DFT results

We ran r²SCAN on intermetallic LaYZnGa [F-43m] and found that its plasma frequency is 3.41 eV, its root-mean-square Fermi velocity is 3.83 ×10⁵ m/s and its interconnect figure of merit ρλ is 18.3 ×10⁻¹⁶ Ω m².
We ran r2SCAN+rVV10 on K3Nd3P4S16 [C2/c] and found that its mean atomic volume is 26.6 Å³/atom. When it is measured, the volume is 26.52 Å³/atom (220 K, diffraction).
We ran r²SCAN on intermetallic La3Mg4Al2 [C2/m] and found that its imaginary part of the interband dielectric function at 0.5 eV is 77, its imaginary part of the interband dielectric function at 0.75 eV is 41, its imaginary part of the interband dielectric function at 1 eV is 34, its imaginary part of the interband dielectric function at 1.25 eV is 25, its imaginary part of the interband dielectric function at 1.5 eV is 23 and its imaginary part of the interband dielectric function at 2 eV is 22.
We ran r²SCAN on yttrium copper sulfide (YCuS2) [P-421m] and found that its Vzz at the Y nucleus is 3.34 ×10²¹ V/m², its EFG asymmetry parameter η at the Y site is 0.99, its Vzz at the Cu nucleus is 3.71 ×10²¹ V/m², its EFG asymmetry parameter η at the Cu site is 0.00, its magnitude of the Cu quadrupole coupling constant is 19.7 MHz and its highest-frequency Cu NQR line is 9.87 MHz.